Calculated properties

Mn5PtSn2 [P4/mmm] by DFT-r2SCAN => largest atomic moment 4.05 μB, magnetisation 0.00 T, size of the spin polarisation at Fermi level 0.0 %, lead of parallel spins over the best other order -134 meV per magnetic atom
WCl3 (tungsten(III) chloride) [R-3] by r2SCAN+rVV10 => largest atomic moment 1.47 μB, magnetisation 0.00 T, lead of parallel spins over the best other order -206 meV per magnetic atom
O4TaV [I4_1md] by r2SCAN+rVV10 => largest atomic moment 1.50 μB, magnetisation 0.35 T, lead of parallel spins over the best other order 10 meV per magnetic atom
perovskite calcium manganite [Pnma] by DFT-PBE => largest atomic moment 2.28 μB, magnetisation 0.00 T, lead of parallel spins over the best other order -59 meV per magnetic atom; vs experiment: ordered moment 2.6 μB (for Mn)
FeNbO6Pb2 [Amm2] by r2SCAN+U => largest atomic moment 3.88 μB, magnetisation 0.00 T, lead of parallel spins over the best other order -244 meV per magnetic atom; vs experiment: PbFe0.5Nb0.5O3 (alloy, rhombohedral perovskite, R3): ordered moment 2.55 μB (polycrystal, for Fe, 4.2 K, neutron diffraction)
FeLiO4Rb2 [C2] by DFT-PBE => largest atomic moment 1.93 μB, magnetisation 0.00 T, lead of parallel spins over the best other order -1 meV per magnetic atom
ClCu2O2 [P2_1/m] by DFT-r2SCAN => largest atomic moment 0.48 μB, magnetisation 0.00 T, lead of parallel spins over the best other order -9 meV per magnetic atom
MnOCl (manganese(III) oxychloride) [Pmmn] by r2SCAN+rVV10 (remark: the magnetic order is undecided) => largest atomic moment 3.36 μB, magnetisation 0.97 T, size of the spin polarisation at Fermi level 100 %, lead of parallel spins over the best other order 4 meV per magnetic atom